Simulation summary

SevenNet-0 (machine-learned potential) gives As1 Ca3 N1 in Pm-3m (cell parameters taken from Ca<sub>3</sub>NP) (remark: without LO-TO splitting) a highest optical phonon frequency at Γ of 336 cm^-1. Tersoff (force field) predicts that GeSi3 in P-4m2 (+2.4% biaxial strain in the (100) plane) (remark: without LO-TO splitting) has a highest optical phonon frequency at Γ of 503 cm^-1. In the lab, Si0.75Ge0.25 (diamond-type random alloy, Fd-3m) shows a highest zone-centre phonon of 502 cm⁻¹ (film, 300 K, Raman scattering). PET-OMAD-S (machine-learned potential) predicts that Be1 S2 Se1 Zn2 in P3m1 (remark: without LO-TO splitting) has a highest optical phonon frequency at Γ of 579 cm^-1. PBE predicts that Cu2 Ga1 In1 O4 in P-3m1 (remark: without LO-TO splitting) has a highest optical phonon frequency at Γ of 691 cm^-1. PET-OMat-S (machine-learned potential) predicts that Li3 Nb1 S4 in P-43m (biaxially strained by +2.25% in the (001) plane, cell otherwise fixed) (remark: without LO-TO splitting) has a highest optical phonon frequency at Γ of 466 cm^-1. MACE-MPA-0 (machine-learned potential) gives hcp nickel (remark: without LO-TO splitting) a highest optical phonon frequency at Γ of 284 cm^-1. PBE gives PtS (platinum(II) sulfide) in P4<sub>2</sub>/mmc (biaxially strained by +1.5% in the (001) plane, cell otherwise fixed) (remark: without LO-TO splitting) a highest optical phonon frequency at Γ of 437 cm^-1. PW91 predicts that wurtzite ZnS in P63mc (+2.4% uniaxial strain along [11-20]) (remark: without LO-TO splitting) has a highest optical phonon frequency at Γ of 323 cm^-1. Measurements on unstrained ZnS (F-43m) find a highest zone-centre phonon of 276.9 cm⁻¹ (inelastic neutron scattering at room temperature). Stillinger-Weber (force field) predicts that Hg3 S2 Se1 in P3m1 (remark: without LO-TO splitting) has a highest optical phonon frequency at Γ of 344 cm^-1. LDA predicts that Ag1 In1 in P4/mmm (biaxially strained by +2.4% in the (001) plane) (remark: without LO-TO splitting) has a highest optical phonon frequency at Γ of 126 cm^-1. PBE predicts that As1 In2 P1 in C2 (remark: without LO-TO splitting) has a highest optical phonon frequency at Γ of 300 cm^-1. PBEsol gives wurtzite magnesium telluride in P6<sub>3</sub>mc (remark: without LO-TO splitting) a highest optical phonon frequency at Γ of 261 cm^-1. PET-MAD-S 1.6 (machine-learned potential) gives antiperovskite Sc<sub>3</sub>AlC in Pm-3m (cell parameters taken from Sc<sub>3</sub>GaC) (remark: without LO-TO splitting) a highest optical phonon frequency at Γ of 519 cm^-1. LDA gives AlB2-type yttrium diboride ([11-20] axis strained uniaxially by -3%) (remark: without LO-TO splitting) a highest optical phonon frequency at Γ of 698 cm^-1. PET-OMAD-S+D3(BJ) (machine-learned potential) predicts that MoSeTe in P-3m1 (+3% biaxial strain in the (0001) plane, other dimensions held) (remark: without LO-TO splitting) has a highest optical phonon frequency at Γ of 322 cm^-1. PBE predicts that zinc-blende FeN in F-43m (+1.2% biaxial strain in the (001) plane) (remark: without LO-TO splitting) has a highest optical phonon frequency at Γ of 619 cm^-1. MACE-MPA-0 (machine-learned potential) predicts that Ge1 Mg1 O4 Zn2 in Cm (remark: without LO-TO splitting) has a highest optical phonon frequency at Γ of 599 cm^-1. r²SCAN gives wurtzite silicon carbide ([0001] axis strained uniaxially by -1%) (remark: without LO-TO splitting) a highest optical phonon frequency at Γ of 864 cm^-1. Experimentally, unstrained SiC (3-layer polytype, F-43m) has a highest zone-centre phonon of 795 cm⁻¹ (Raman). PET-OMAD-S (machine-learned potential) gives vacancy-ordered double perovskite rubidium hexachlorotitanate in Fm-3m (remark: without LO-TO splitting) a highest optical phonon frequency at Γ of 326 cm^-1. MACE-MPA-0+D3(BJ) (machine-learned potential) gives BaSrTi2O6 in Fm-3m (remark: without LO-TO splitting) a highest optical phonon frequency at Γ of 783 cm^-1. MACE-MPA-0 (machine-learned potential) gives C3 Hf2 N1 Zr2 in R3m (remark: without LO-TO splitting) a highest optical phonon frequency at Γ of 646 cm^-1. BLYP gives Ga1 In1 N2 in P3m1 (remark: without LO-TO splitting) a highest optical phonon frequency at Γ of 592 cm^-1. PET-MAD-S 1.6 (machine-learned potential) predicts that Cd3 Se4 Zn1 in Cmmm (remark: without LO-TO splitting) has a highest optical phonon frequency at Γ of 233 cm^-1. PBEsol gives a sheet of In1 Sb1 Se2 Te1 (strained +1% along both in-plane axes) (remark: without LO-TO splitting) a highest optical phonon frequency at Γ of 187 cm^-1. GFN1-xTB (tight binding) predicts that SiGe in P3m1 (+1.5% biaxial strain in the (0001) plane) (remark: without LO-TO splitting) has a highest optical phonon frequency at Γ of 381 cm^-1. In experiments on Si0.5Ge0.5 (diamond-type random alloy, Fd-3m), the highest zone-centre phonon is 490 cm⁻¹ (film, 300 K, Raman scattering). PBEsol predicts that Co2 Fe1 Pd1 in P4/mmm (remark: without LO-TO splitting) has a highest optical phonon frequency at Γ of 263 cm^-1. r²SCAN gives chalcopyrite magnesium silicon nitride (biaxially strained by -2.4% in the (001) plane) (remark: without LO-TO splitting) a highest optical phonon frequency at Γ of 897 cm^-1. When unstrained MgSiN2 (wurtzite-derived orthorhombic, Pna21) is measured, the highest zone-centre phonon is 1026 cm⁻¹ (powder, Raman). rigid-ion Morse (force field) predicts that O8 Sn3 Ti1 in Immm (uniaxial ε_[100] = -4.5%, ε<sub>⊥</sub> = 0) (remark: without LO-TO splitting) has a highest optical phonon frequency at Γ of 927 cm^-1. MACE-MPA-0 (machine-learned potential) predicts that Cl1 Mg1 Ni1 P1 in I-4m2 (remark: without LO-TO splitting) has a highest optical phonon frequency at Γ of 418 cm^-1. PBEsol gives Al2 Li1 Na1 S4 in C222<sub>1</sub> (remark: without LO-TO splitting) a highest optical phonon frequency at Γ of 498 cm^-1. LDA predicts that Cd1 F4 Mg1 in Cmmm (remark: without LO-TO splitting) has a highest optical phonon frequency at Γ of 508 cm^-1. PET-OMat-S (machine-learned potential) gives CuGaSSe in Cc (+0.75% biaxial strain in the (001) plane) (remark: without LO-TO splitting) a highest optical phonon frequency at Γ of 316 cm^-1.